Computed values

According to DFT-HSE06, CdGaTe$_{2}$I (space group Cm) has a calculated energy band gap of 1.94 eV.
At the DFT-r2SCAN level, NiAl2ZrN4 (space group R3m) shows a calculated energy band gap of 1.01 eV.
At the r²SCAN+U level, Rb$_{13}$Fe$_{17}$O$_{32}$ (space group C2) shows a calculated energy band gap of 1.68 eV.
At the r²SCAN+rVV10 level, Tl$_{4}$Bi$_{3}$Sb (space group P-43m) shows a calculated energy band gap of 0.00 eV.
According to r²SCAN+rVV10, HgZn$_{2}$O$_{3}$ (space group Pc) has a calculated energy band gap of 1.13 eV.
According to DFT-HSE06, Zn$_{2}$NCl (space group Pna2$_{1}$) has a calculated energy band gap of 3.56 eV. Measurements on it find a band gap of 3.21 eV.
According to DFT-HSE06, CuFeO$_{2}$ (space group I-4m2) has a calculated energy band gap of 2.46 eV. Measurements on CuFeO2 (R-3m) find a band gap of 1.5 eV (p-type).
At the DFT-r2SCAN level, Y$_{7}$B (space group Amm2) shows a calculated energy band gap of 0.00 eV.
According to r²SCAN+rVV10, Zn$_{2}$S$_{3}$ (space group I2$_{1}$2$_{1}$2$_{1}$) has a calculated energy band gap of 1.13 eV.
At the DFT-HSE06 level, SrLaFeRuO$_{6}$ (space group P2$_{1}$) shows a calculated energy band gap of 1.04 eV.
At the r²SCAN+rVV10 level, CuAuGeSe$_{3}$ (space group P-1) shows a calculated energy band gap of 0.84 eV.
According to DFT-r2SCAN, Hf$_{2}$Ta$_{3}$Sn$_{4}$ (space group Fmmm) (non-spin-polarized) has a calculated energy band gap of 0.00 eV.
At the DFT-r2SCAN level, BaSrRuNbO$_{6}$ (space group F-43m) shows a calculated energy band gap of 0.00 eV.
At the r²SCAN+rVV10 level, BaCaSi (space group Pnma) shows a calculated energy band gap of 0.40 eV.
At the DFT-r2SCAN level, InZr$_{3}$N$_{5}$ (space group P-1) shows a calculated energy band gap of 0.34 eV.
At the G0W0 with spin-orbit coupling level, Sr4Sb2Te (space group I-42d) shows a calculated energy band gap of 2.21 eV.
At the DFT-r2SCAN level, ScAl$_{2}$N$_{3}$ (space group Pmn2$_{1}$) shows a calculated energy band gap of 0.51 eV.
According to DFT-r2SCAN, Hf$_{2}$Mn$_{3}$Si (space group P6$_{3}$/mmc) has a calculated energy band gap of 0.00 eV.
At the DFT-HSE06 level, Cs$_{2}$LiYF$_{6}$ (space group Fm-3m) shows a calculated energy band gap of 9.65 eV.
According to GW (G0W0 from r²SCAN), ferroelectric KDP (KH$_{2}$PO$_{4}$) has a calculated energy band gap of 9.29 eV. Experimentally, KH2PO4 (I-42d) has an optical gap of 7.0 eV (approximate one-photon absorption edge).
At the DFT-r2SCAN level, CaNF (space group P-3m1) shows a calculated energy band gap of 0.00 eV.
At the r²SCANh level, Ba12Lu5Bi9O42 (space group I4/m) shows a calculated energy band gap of 0.78 eV.
At the DFT-r2SCAN level, Sr2GeO3 (space group P21/c) shows a calculated energy band gap of 3.00 eV.
At the r²SCAN+U level, BaMo$_{2}$O$_{4}$ (space group P2$_{1}$2$_{1}$2) shows a calculated energy band gap of 2.29 eV.
At the DFT-HSE06 level, ZrAuGa (space group F-43m) shows a calculated energy band gap of 0.91 eV.
According to DFT-r2SCAN, Ba$_{2}$SnGeO$_{6}$ (space group R-3m) has a calculated energy band gap of 1.79 eV.
According to r²SCAN+U+rVV10, FeZrF$_{7}$ (space group Fddd) has a calculated energy band gap of 3.85 eV.
According to r²SCAN+U, CuZnNiO$_{3}$ (space group C2) has a calculated energy band gap of 0.94 eV.
According to DFT-r2SCAN, LiPN$_{2}$ (space group P4$_{1}$2$_{1}$2) has a calculated energy band gap of 5.00 eV.
According to r²SCAN+rVV10, K$_{2}$VO$_{2}$S (space group Cmcm) has a calculated energy band gap of 0.33 eV.
According to r²SCAN+rVV10, NiBi3 (space group Pnma) has a calculated energy band gap of 0.00 eV. In the lab, it shows a band gap of 0 eV (orthorhombic, a metal, no gap).
At the DFT-HSE06 level, Sr3Sc2O6 (space group Cmce) shows a calculated energy band gap of 4.09 eV.